DFT results

Compound & Space group & System & observed & Functional & Remark & Result \\
\hline
AgHg2GaTe4 & I-42m & (110) surface & - & r2SCAN+rVV10 & - & surface energy 0.33 J/m² \\
In$_5$Cu$_2$Zr$_4$ & P2/m & - & - & DFT-r2SCAN & - & magnetic moment 0.00 μB per atom \\
Al$_7$Cr & Fm-3m & - & - & DFT-r2SCAN & - & volume 15.6 Å³ per atom \\
ErAsSe & Pnma & - & - & r2SCAN+rVV10 & without scattering by electrons; metallic, and in good metals electrons carry most of the heat; the lattice part leaves out scattering by electrons, so may be too high & lattice thermal conductivity along a at 300 K by the Boltzmann equation in r2SCAN 2.81 W/(m K); lattice thermal conductivity along b at 300 K by the Boltzmann equation in r2SCAN 8.69 W/(m K); lattice thermal conductivity along c at 300 K by the Boltzmann equation in r2SCAN 7.81 W/(m K); mean lattice thermal conductivity with one isotope of each element at 300 K by the Boltzmann equation in r2SCAN 6.59 W/(m K); lattice thermal conductivity in its best direction at 300 K by the Boltzmann equation in r2SCAN 8.69 W/(m K) \\
zinc-blende HgSe & F-43m & - & - & r2SCAN+rVV10, with independent particles & - & film's extinction coefficient k at 365 nm 1.24; film's refractive index n at 365 nm 2.32 \\
Al$_2$BiNdO$_6$ & Imm2 & - & - & DFT-HSE06 & 4f levels left out & calculated least direct gap 4.47 eV \\
SnMg$_3$SrN$_4$ & Cm & - & - & DFT-r2SCAN & - & electronic permittivity by r2SCAN 5.62 \\
ZnYAsO & P4/nmm & - & band gap = 1.9 eV (optical) & r2SCAN+rVV10 & - & calculated band gap 1.59 eV \\